Computed values

HSE06+BSE predicts that InAl<sub>3</sub>N<sub>4</sub> (No. 6) has a RI at 589 nm (incl. excitons) of 2.316.

HSE06+BSE gives zinc aluminate spinel (No. 227) (uniaxially strained by -2.25% along [111], zero transverse strain) a RI at 589 nm (incl. excitons) of 1.825. As measured, unstrained ZnAl2O4 (Fd-3m) has a refractive index of 1.78 (single crystal, at 589 nm, 298 K).

HSE06+BSE gives gallia (No. 160) a RI at 589 nm (incl. excitons) of 2.022. Measurements on Ga2O3 (C2/m) find a refractive index of 1.88 (single crystal, at 980 nm, higher of two values).

HSE06+BSE gives yttrium hafnate (No. 12) a RI at 589 nm (incl. excitons) of 1.967.

G0W0+BSE gives Li<sub>2</sub>H<sub>4</sub>O<sub>2</sub>BrI (No. 25) (+0.5% strain applied along the [001] axis) a RI at 589 nm (incl. excitons) of 1.812.

HSE06+BSE predicts that MgZnO2 (P-3m1) has a RI at 589 nm (incl. excitons) of 1.956.

HSE06+BSE gives HfZrO4 (Pmn21) (+1.5% uniaxial strain along [100]) a RI at 589 nm (incl. excitons) of 2.418.

HSE06+BSE predicts that lanthanum hafnium oxide (No. 12) has a RI at 589 nm (incl. excitons) of 1.956.

HSE06+BSE predicts that Mg3CaO4 (Pmmm) has a RI at 589 nm (incl. excitons) of 1.851.

G0W0+BSE gives GaAl2N3 (Cmc21) (on the lattice of InAl2N3) a RI at 589 nm (incl. excitons) of 2.270. In the lab, GaAl2N3 (alloy, P63mc) shows a refractive index of 2.174 (film, in the basal plane, prism coupling at 632.8 nm).

HSE06+BSE gives Ga3AlN4 (Amm2) (+3% uniaxial strain along [001]) a RI at 589 nm (incl. excitons) of 2.403.

HSE06+BSE gives Ge2N2O (Cmc21) (+1% uniaxial strain along [010]) a RI at 589 nm (incl. excitons) of 2.105. Measurements on Ge2N2O (phase not stated) find a refractive index of 1.8 (film, GeO2 layer nitrided by long ammonia anneal).

HSE06+BSE predicts that NaAlS<sub>2</sub> (No. 15) has a RI at 589 nm (incl. excitons) of 2.212.

G0W0+BSE gives strontium monotelluride (No. 194) a RI at 589 nm (incl. excitons) of 2.497. In the lab, SrTe (Fm-3m) shows a refractive index of 2.408 (at 589 nm).

G0W0+BSE predicts that GaAl<sub>3</sub>N<sub>4</sub> (No. 215) (-0.75% biaxial strain parallel to (001)) has a RI at 589 nm (incl. excitons) of 2.239.

HSE06+BSE gives indium thiobromide (No. 12) a RI at 589 nm (incl. excitons) of 2.396.